{"compound": "trigonal CsLaO8S2", "space_group": "P-3m1", "measured": "CsLaO8S2 (P21/c): volume 15.53 Å³/atom (diffraction)", "method": "r²SCAN+D3(BJ)-ATM", "V/N [Å³ per atom]": 19.6}
{"compound": "K2CdSnBr6", "space_group": "R3", "method": "AM05", "V/N [Å³ per atom]": 34.6}
{"compound": "tetragonal CuN2P", "space_group": "I-42d", "system": "-3.6% uniaxial strain along [001], other dimensions held", "method": "HISS", "calculated energy gap [eV]": 3.89}
{"compound": "hexagonal intermetallic YZrCu2Al2", "space_group": "P-6m2", "method": "PET-MAD-S 1.6 (machine-learned potential)", "V/N [Å³ per atom]": 18.4}
{"compound": "TaWMo4", "space_group": "Cmmm", "system": "-2% biaxial strain in the (010) plane", "method": "r²SCAN", "V/N [Å³ per atom]": 15.6}
{"compound": "hexagonal La2O3", "space_group": "P-3m1", "system": "-1.5% uniaxial strain along [1-100]", "measured": "unstrained La2O3 (Ia-3): volume 18.62 Å³/atom (diffraction)", "method": "mBEEF", "V/N [Å³ per atom]": 16.4}
{"compound": "GaAl6As5Sb2", "space_group": "R3m", "method": "SCAN+rVV10", "remark": "doubtful: it includes the strain energy of another functional's geometry", "formation energy from the elements [eV atom⁻¹]": -0.40}
{"compound": "trigonal sodium indium tin fluoride (NaInSnF6)", "space_group": "P312", "method": "HISS", "calculated energy gap [eV]": 4.95}
{"compound": "monoclinic titanium tungsten molybdenum carbide (Ti2WMoC4)", "space_group": "P2/m", "method": "AM05", "electronic DOS in a window of about ±0.2 eV centered on the Fermi energy [states/eV per atom]": 0.321}
{"compound": "BaCa3Al8", "space_group": "P3m1", "method": "SCAN", "remark": "doubtful: it includes the strain energy of another functional's geometry", "formation energy from the elements [eV atom⁻¹]": -0.28}
{"compound": "ScTaO4", "space_group": "C2/c", "method": "HSE", "V/N [Å³ per atom]": 11.0}
{"compound": "triclinic CGeSi6Sn4", "space_group": "P1", "method": "HSE", "calculated energy gap [eV]": 0.36}